- Cl2Ga (Pnna, no. 52), -1.5% biaxial strain in the (001) plane: PBE calculated Eg^dir 3.425 eV
- Sr2ZrSnO6 (P4/m): PBE (remark: doubtful: it includes the strain energy of another functional's geometry) heat of formation -2.67 eV/atom
- MgS4Te2Zn5 (P3m1, no. 156), +3% biaxial strain in the (0001) plane: PET-OMAD-S (machine-learned potential) energy relative to the unstrained structure 13.62 meV per atom, average in-plane stress (σxx + σyy)/2 (tensile > 0) 3.066 GPa
- AsAu2P2Sc (P-6m2, no. 187): LDA D(E) averaged from about 0.2 eV below to about 0.2 eV above EF 0.300 states/eV per atom
- rock salt LaN: PET-MAD-S 1.6 (machine-learned potential) V/N 17.9 Å3/atom [measured: volume 18.62 Å³/atom (diffraction)]
- LaAgO2 (R-3m), -2% uniaxial strain along [0001]: PBEsol V/N 18.8 Å3/atom
- Ba3O9SnTi2 (Cmm2, no. 35): rVV10 (remark: doubtful) orientationally averaged effective hole mass (harmonic average) 1.205 m_0
- geikielite (MgO3Ti) (R-3, no. 148): HSE03 calculated Eg^dir 5.059 eV [measured: band gap 3.7 eV (298 K)]
- ClPZr (P3m1, no. 156), +1.2% biaxial strain in the (0001) plane: LDA (remark: without LO-TO splitting) highest phonon wavenumber at q = 0 (without LO–TO splitting) 354 cm^-1
- C2N2S2Sr (C2/c, no. 15), -2% biaxial strain in the (001) plane: HSE06@PBE calculated Eg^dir 5.054 eV
- fluorite-type GeO2: PW91 (remark: doubtful: it includes the strain energy of another functional's geometry) energy relative to the Fd-3m phase 469.0 meV per atom
- ordered Ge0.25Si0.75O2 (C2, no. 5): PBE+D3 (remark: doubtful: it includes the strain energy of another functional's geometry) heat of formation -2.43 eV/atom
- AuLi (P6_3/mmc, no. 194): r²SCAN heat of formation -0.42 eV/atom
- AgCl (I4_1/amd, no. 141): PBEsol crystal density 5.088 g/cm³, a-axis lattice constant 6.256 Å [measured: AgCl (rock salt, Fm-3m): density 5.589 g/cm³ (293 K, X-ray)]
- Sc2AlGaSb4 (P3m1): PBEsol V/N 32.0 Å3/atom
- MgGeN2 (P3m1): PET-OMat-S (machine-learned potential) Voigt–Reuss–Hill shear modulus 70.91 GPa, Young's modulus E in the Hill approximation 179.0 GPa, C11 227.9 GPa, C12 89.87 GPa, C13 52.28 GPa, C33 284.0 GPa
- anti-PbCl2-type Cs2Se, started as P21/c: PBEsol calculated Eg^dir 1.926 eV
- alpha-quartz O2Si (P3_221, no. 154), +1.2% biaxial strain in the (0001) plane: PBE (remark: without LO-TO splitting) highest phonon wavenumber at q = 0 (without LO–TO splitting) 1140 cm^-1 [measured: unstrained O2Si (P3221): highest zone-centre phonon 1157 cm⁻¹ (1.5 K, infrared reflectivity fit)]
- Al8Cd2NiPt (P2/m, no. 10): MACE-MPA-0 (machine-learned potential) V/N 18.6 Å3/atom
- HfO4Sn (Cmmm, no. 65): PET-OMat-S (machine-learned potential) (remark: without LO-TO splitting) highest phonon wavenumber at q = 0 (without LO–TO splitting) 737 cm^-1
- N2NbTi (P-6m2, no. 187): PBEsol D(E) averaged from about 0.2 eV below to about 0.2 eV above EF 0.615 states/eV per atom, mean Fermi velocity ⟨vF⟩ 2.442 10⁵ m/s
- Cu5S4Te (Cm): r2SCAN+D4 calculated band gap 0.00 eV
- Au, at 4 GPa: PBE+D3(BJ) V/N 17.1 Å3/atom [measured: Au (Fm-3m) at ambient pressure: volume 16.88 Å³/atom (293 K, diffraction)]
- FeNi2Pd (R3m, no. 160): r2SCAN+rVV10 D(E) averaged from about 0.2 eV below to about 0.2 eV above EF 0.956 states/eV per atom, mean Fermi velocity ⟨vF⟩ 3.323 10⁵ m/s, spin polarization ratio near the Fermi energy -70.42 %, largest atomic spin magnetic moment 3.045 μ_B